First-principles data

Formula  Space group  System  experimental value  Functional  Result
monoclinic LiBO2  Pc, No. 7  -  LiBO2 (P21/c): optical gap = 7.56 eV (vacuum-UV transmission cutoff), density = 2.18 g/cm³  r²SCANh  calculated minimum direct band gap 7.14 eV; crystallographic density Dx 2.34 g/cm3; energy above the convex hull of competing phases 61 meV per atom
monoclinic TiRb3S3Br  P21, No. 4  treated as non-magnetic  -  r²SCAN+rVV10  enthalpy of formation -1.63 eV atom⁻¹
tetragonal CuTlSe  P4/nmm, No. 129  -  -  r²SCAN+rVV10  crystallographic density Dx 8.61 g/cm3; energy above the convex hull of competing phases 26 meV per atom; cohesive energy 3.35 eV atom⁻¹
tetragonal MnLiP  P4/nmm, No. 129  -  -  DFT-HSE06  calculated minimum direct band gap 2.04 eV